Calculations on PrCuO2 [R-3m] with r²SCANh (remark: 4f levels left out) yield a theoretical minimum direct band gap of 3.55 eV.
With HSE06, we obtain for TiSnO$_3$ [P$\bar{3}$1c] a theoretical minimum direct band gap of 2.60 eV and a theoretical band gap including spin-orbit coupling of 2.11 eV. In experiments on TiSnO3 (R-3), the band gap is 1.82 eV (powder, diffuse reflectance).
With HSE06, we obtain for Mg$_2$GeTe$_4$ [Pnma] a theoretical minimum direct band gap of 1.26 eV.
With r2SCAN, we obtain for TiNb$_2$SbTe$_6$ [Fmm2] a theoretical minimum direct band gap of 0.76 eV.
Calculations on Pb$_3$CrO$_6$ [P2$_1$] with HSE06 yield a theoretical minimum direct band gap of 2.66 eV and a density of 7.24 g/cc.
With HSE06, we obtain for CsSmW$_2$O$_8$ [C2/c] (remark: 4f levels left out) a theoretical minimum direct band gap of 5.10 eV and a theoretical band gap including spin-orbit coupling of 5.03 eV.
Calculations on ZnGa2GeN4 [I-42m] with HSE06 yield a theoretical minimum direct band gap of 2.95 eV and a theoretical band gap including spin-orbit coupling of 2.95 eV. Experimentally, ZnGa2GeN4 (alloy, P63mc) has a band gap of 3.02 eV.
Calculations on Sn$_7$Te$_3$S$_{10}$Cl$_8$ [P1] with HSE06 yield a theoretical minimum direct band gap of 0.73 eV.